| compound | space group | case | method | result | measured |
|---|---|---|---|---|---|
| monoclinic Hf2Ti3Ge4 | P21/c, No. 14 | - | the RPA on formation and cohesion (on r²SCAN's orbitals) | RPA atomization energy per atom 5.42 eV atom⁻¹ | - |
| orthorhombic HfNb2Mo | Immm, No. 71 | (101) face | DFT (r2SCAN) | E_vac − EF 3.7 eV | - |
| BaCaSi | Pnma | - | r²SCAN+rVV10 | shear modulus 21 GPa; modulus of elasticity in tension 52 GPa | - |
| WRu5Si4 | P4/mmm | - | PBEsol+DMFT at 600 K with a fixed double counting, paramagnetic | paramagnetic DMFT band gap 0.0 eV; mass enhancement m*/m from DFT+DMFT 1.06; linear specific-heat coefficient γ (DMFT, per f.u.) 6.8 mJ/(mol K²); DMFT local moment μ_loc (instantaneous) 1.446 Bohr magnetons; DMFT local moment m_loc on long timescales 0.04 Bohr magnetons | - |
| monoclinic Li6Zr2O7 | C2/c, No. 15 | - | DFT (r2SCAN) | V/N 10 Å³/atom | volume 10.46 Å³/atom (diffraction) |
| fluorite-type PtAl2 | - | (110) face | DFT (r2SCAN) | surface energy γ 1.5 J/m2 | - |
| monoclinic LiCuO2 | C2/m, No. 12 | - | DFT (r2SCAN) | V/N 9 Å³/atom | - |
| orthorhombic NaSi2N3 | Cmc21, No. 36 | - | r²SCAN+rVV10 | formation energy from the elements -1.3 eV atom⁻¹ | - |